According to r²SCAN, a (101)-oriented CsPbCl2Br surface (space group P4/mbm) (9.4 Å film) has a calculated lowest direct band-gap energy E_dir of 3.584 eV. Experimentally, bulk CsPbCl2Br (alloy, Pnma) has a band gap of 2.88 eV.